DFT results

| Compound | Space group | System | lab value | Method | Result |
|---|---|---|---|---|---|
| ErMnO3 | Pnma | - | ErMnO3 (P63cm): volume = 12.32 Å³/atom (293 K, diffraction) | PET-OMat-S (machine-learned potential) | atomic volume 12 A^3/atom |
| orthorhombic gadolinium fluoride | - | (010) slab, 10.4 Å film | GdF3 (Pnma): band gap = 11.0 eV (film) | hybrid DFT (HSE06) | calculated band-gap energy 9.0 eV |
| Fr4ClBr3 | Pm-3m | neutral Br interstitial, 32-atom cell | - | HLE17 | M_tot per cell 0.988 μ_B; maximum spin magnetic moment on a single atom 0.353 μ_B |
| CrIr | Cmmm | - | - | BEEF-vdW | density of states N(E) averaged over approximately EF ± 0.2 eV 1.016 states/eV per atom; mean Fermi speed 2.788 10⁵ m/s |